PBE0 gives Ba2SrHf2O7 (I4/mmm) a theoretical least direct gap of 6.07 eV, a density of 7.42 g/cm³ and an energy above competing phases of 34 meV/atom.
r2SCAN gives Mg5In2 (Ibam) a theoretical band gap of 0.00 eV.
HSEsol gives KInS2 (I-42d) a volume of 28.2 Å³/atom. Experiment gives KInS2 (C2/c) a volume of 27.91 Å³/atom (diffraction).
r2SCAN predicts that SrNiRuB2 (P4/nmm) has a volume of 15.5 Å³/atom.
r2SCAN+rVV10 predicts that CoCl2 (I-42d) has a density of 3.04 g/cm³, an energy above competing phases of 51 meV/atom and a cohesive energy of 3.56 eV/atom. Measurements on CoCl2 (R-3m) find a cohesive energy of 3.42 eV per atom (heats of formation). Measurements on CoCl2 (hexagonal, R-3m) find a density of 3.356 g/cm³ (298 K).
r2SCAN gives Mn5B16 (P2/m) (remark: the magnetic order is undecided) a largest atomic moment of 0.77 μB, a magnetisation of 0.03 T, a size of the spin polarisation at Fermi level of 24 % and a lead of parallel spins over the best other order of -7 meV per magnetic atom.
GW (G0W0 from r2SCAN) gives B9O (C2/m) (start: r²SCAN) a theoretical band gap of 3.71 eV.
PBE gives Th3Ge2 (P4/mbm) an energy of formation of -0.69 eV/atom.
r2SCAN predicts that YMnRh2 (Fm-3m) has a largest atomic moment of 4.13 μB, a magnetisation of 0.81 T, a size of the spin polarisation at Fermi level of 15 % and a lead of parallel spins over the best other order of 38.8 meV per magnetic atom.
PBE0 predicts that Li2Be(CO3)2 (C2) has a theoretical band gap of 7.58 eV.
PBE gives inverse trirutile Cr2WO6 (P42/mnm) an energy of formation of -2.05 eV/atom.
r2SCAN+rVV10 predicts that Mn2NiBe (P4mm) has a net moment of 0.00 μB/atom.
PBE gives MnCu (P63/mmc) a largest atomic moment of 2.84 μB, a magnetisation of 0.00 T, a size of the spin polarisation at Fermi level of 0.0 % and a lead of parallel spins over the best other order of -249.1 meV per magnetic atom.
HSE06 gives Tl2HfO2F2 (P-3m1) a net moment of 0.00 μB/atom.
r2SCAN predicts that CrS (P4/nmm) has a net moment of 0.00 μB/atom.
GW (G0W0 from r2SCAN) gives CaHg2F6 (P-62m) (start: r²SCAN) a theoretical band gap of 4.35 eV.